[r2SCAN meta-GGA] c-BN, arsenic-on-boron substitution (As_B), 1-in-27 replacement: substitution energy = 13.67 eV
[r2SCAN+D3(BJ)-ATM] TiSn₂TaS₈ (P2/m), free-standing 2D crystal, 1 monolayer (remark: doubtful): mean density of states in a window of roughly ±0.2 eV centred on E_F = 0.169 states/eV per atom
[r2SCAN meta-GGA] CsRbNbI₆ (F-43m): enthalpy of formation = -1.27 eV atom⁻¹
[GGA-PBEsol] CaYAuGe (F-43m), Ga substituting for Ge, 1 in 8: mean density of states in a window of roughly ±0.4 eV centred on E_F = 0.340 states/eV per atom
[rev-vdW-DF2] HfTiMoSi₆ (P2), vanadium-on-hafnium substitution, 1-in-4 replacement: mean density of states in a window of roughly ±0.4 eV centred on E_F = 0.306 states/eV per atom
[DFT-LDA] Mo₂Ru₃Ni₃ (P-6m2): mean density of states in a window of roughly ±0.4 eV centred on E_F = 0.833 states/eV per atom
[PBE0-1/3] Ca₆Ge₂O (P2₁/c), sulfur-on-oxygen substitution (S_O), 1-in-4 replacement: calculated width of the largest electronic gap close to E_F = 1.653 eV, calculated occupied-unoccupied gap = 1.653 eV
[PET-OMat-S (machine-learned potential)] La₃FeC₃ (Cmcm): wavenumber of the lowest-lying optical phonon at the Brillouin zone centre (negative if imaginary) = 78.79 cm^-1
[GGA-PBEsol] MnNi₅Zn₆ (Immm): bulk modulus B_0 = 160 GPa
[GGA-PBEsol] (110)-oriented V₃S₄ surface (C2/m), 12.2 Å thick film (remark: not the ground state): E_surf = 1.13 J m⁻²
[SCAN+rVV10] (001)-oriented K₂TlBr₃ surface (Immm), 13.9 Å thick film (remark: doubtful: it includes the strain energy of another functional's geometry): E_surf = 0.30 J m⁻²
[PET-OMat-S (machine-learned potential)] (001)-oriented Fe₂Ni surface (Pnma), 11.3 Å thick film: E_surf = 2.44 J m⁻²
[GGA-PBEsol] hexagonal delafossite YCuO₂, antimony-on-copper substitution (Sb_Cu), 1-in-8 replacement (remark: doubtful: the moment doesn't fit the electron count, so bands are partly filled on this k-mesh): total magnetic moment per cell = 0.875 Bohr magnetons, maximum spin magnetic moment on a single atom = 0.124 Bohr magnetons
[PET-OMat-S (machine-learned potential)] Sr₃Mg₃In₈ (Immm): bulk modulus B_0 = 35 GPa
[HSEsol] Pd2Si (P31m), Cu substituting for Pd (4-fold site), 1 in 18: mean density of states in a window of roughly ±0.4 eV centred on E_F = 0.137 states/eV per atom
[r2SCAN+SOC] Sr₂Pt₃AuGe₄ (P-4m2), neutral vacant platinum site (Vac_Pt) (5-fold site), 30-atom supercell, elemental reference states (remark: doubtful: it includes the strain energy of another functional's geometry): E_form = 2.34 eV
[r2SCAN meta-GGA] Hf₄TeSe₃ (C2): volumetric mass density = 11.01 g cm⁻³, mean NN distance = 2.725 Å, lattice constant a = 5.103 Å, lattice constant b = 12.50 Å, c lattice constant = 5.101 Å, β (conventional cell) = 90.26 degrees
[TM] CaZnGe (P31m), neutral zinc on the germanium site (Zn_Ge) (3-fold site), 27-atom supercell: mean density of states in a window of roughly ±0.4 eV centred on E_F = 0.239 states/eV per atom
[HSE06 hybrid DFT] (010)-oriented La₂ZnTiO₆ surface (P2₁/c), 8.4 Å thick film: calculated energy gap = 4.64 eV; vs experiment: bulk La2ZnTiO6 (P21/c): band gap 3.9 eV (powder, diffuse reflectance)
[GGA-PBEsol] Sr2CdO3 (Immm): m_e* = 0.31 m_e
[GGA-PBEsol] BeAg₂GeS₄ (I-4): relative permittivity ε_r (electronic contribution, averaged over directions) = 7.847, polarization-averaged long-wavelength refractive index = 2.801
[r2SCAN meta-GGA] Li₂BaCaP₂ (P-3m1), neutral argon interstitial defect (Arᵢ), 54-atom supercell, elemental reference states: E_form = 2.93 eV
[GGA-PBEsol] (110)-oriented HfTi₄N₅ surface (I4/mmm), 6.4 Å thick film: E_surf = 1.46 J m⁻²
[DSH] Ba₂SrCaS₄ (P2/m): calculated energy gap = 3.92 eV